DFT results

HLE16 predicts that CdZn$_5$O$_6$ (P3m1) has a calculated smallest direct gap of 1.969 eV.
SG4 gives InGa2P3 (P3m1) (+0.8% biaxial strain in the (0001) plane) a calculated smallest direct gap of 0.963 eV.
r²SCAN predicts that cubic KTO (+3.6% [001]/[110] shear strain) has a calculated smallest direct gap of 3.119 eV. When unstrained KTaO3 (Pm-3m) is measured, the smallest direct gap is 4.15 eV (295 K, spectroscopic ellipsometry).
PBEsol predicts that LiMgN (Pnma) has a calculated smallest direct gap of 2.293 eV. Experimentally, LiMgN (alloy, Fm-3m) has a band gap of 3.2 eV (photoacoustic spectroscopy).
HSEsol predicts that HfSn$_4$S$_3$Se$_7$ (P3m1) has a calculated smallest direct gap of 1.405 eV.
HSE06 gives lanthanum niobate (LaNbO$_4$) (I4$_1$/a) a calculated smallest direct gap of 5.845 eV. Measurements on LaNbO4 (monoclinic fergusonite, C2/c) find a band gap of 4.35 eV (powder, UV-vis diffuse reflectance).
PBEsol0 predicts that BeCd$_3$Te$_3$Se (R3m) has a calculated smallest direct gap of 2.394 eV.
r2SCAN+D3(BJ)-ATM predicts that Zn6TiO8 (Fm-3m) (+1.5% uniaxial strain along [111]) has a calculated smallest direct gap of 2.108 eV.